crystal & space group & case & theory & remark & result & experiment \\
\hline
boron carbide (B$_{13}$C$_{2}$) & - & - & r2SCAN meta-GGA & - & calculated VBM–CBM gap 0.00 eV & - \\
chalcopyrite copper indium diselenide & I$\bar{4}$2d, tetragonal & - & MACE-MPA-0+D3(BJ) (machine-learned potential) & - & mean atomic volume 24.4 A^3/atom & volume = 24.30 Å³/atom (293 K, diffraction) \\
KO$_{6}$Ti$_{2}$Y & P4/mmm, tetragonal & - & DFT (PBE) & - & mass density 4.492 g/cc; ⟨d$_{NN}$⟩ 2.096 angstrom; cell parameter a 3.901 angstrom; c 7.768 angstrom; average nearest-neighbor distance at the 6-coordinate Ti site 1.958 angstrom & - \\
GeSi$_{7}$ & Pm, monoclinic & with the lattice vectors of PbSi$_{7}$ & DFT (PBEsol) & - & calculated VBM–CBM gap 0.24 eV & - \\
Li$_{2}$Na & Fd$\bar{3}$m, cubic & under 2.5 GPa & DFT (PBE) & - & DOS within ~0.2 eV of E$_{F}$ 0.456 states/eV per atom & - \\
Zn2GaAl3O8 & Cm & +2.4% biaxial strain in the (100) plane & DFT (PBEsol) & - & longest Ga bond length in the first coordination shell 1.998 angstrom; ε$_{zz}$ (z normal to the (100) plane) -1.642 % & - \\
WMn3Co4P4 & Pm & - & SevenNet-0 (machine-learned potential) & - & lowest zone-centre optic mode frequency (negative when imaginary) 51.83 1/cm & - \\
nickel oxide & - & 2D form, both in-plane lattice constants changed by +1.5% & HSE03 & doubtful: the cells may be in different spin or electronic states, so their differences needn't come from the stated change & net magnetization 0.76 μ_B/atom & - \\
Li$_{2}$NbO$_{7}$SrTa & Cmmm, orthorhombic & - & DFT (PBEsol) & - & mean atomic volume 11.7 A^3/atom & - \\
SeTeZn$_{2}$ & P3m1, trigonal & under 8 GPa & PW91 & without LO-TO splitting & highest optical phonon frequency at Γ 262 1/cm & - \\
TaOS & Cmmm & at 8 GPa & DFT (PBE) & - & mean atomic volume 15.0 A^3/atom & - \\
F$_{2}$H$_{2}$LuNa & R3m, rhombohedral & - & PBE+D3(BJ) & - & mean atomic volume 12.8 A^3/atom & - \\
Pb$_{4}$S$_{3}$Se & R$\bar{3}$m, rhombohedral & -0.8% [0001] uniaxial strain & DFT (PBEsol) & - & E$_{strained}$ − E$_{unstrained}$ 0.283 meV atom⁻¹; applied uniaxial stress (σ > 0 for tension) -0.414 GPa & - \\
AlCdInO$_{4}$ & R3m, rhombohedral & biaxial ε$_{∥}$ = -1.6%, (11$\bar{2}$0) plane & DFT (PBEsol) & - & E$_{strained}$ − E$_{unstrained}$ 4.669 meV atom⁻¹; average of the two in-plane principal stresses (tension taken as positive) -3.681 GPa & - \\
AlKO$_{4}$Sn & P31c, trigonal & - & PBE0@PBE & - & calculated VBM–CBM gap 5.25 eV & - \\
Ag$_{2}$CuIn & P3m1, trigonal & - & MACE-MPA-0 (machine-learned potential) & - & elastic stiffness constant C$_{44}$ 28.35 GPa; Poisson's ratio (Voigt–Reuss–Hill average) 0.380; speed of sound (longitudinal, polycrystalline) 3.328 km/s; transverse sound velocity v$_{t}$ of the polycrystalline aggregate 1.465 km/s; elastic Debye temperature θ$_{D}$ 187.0 K & - \\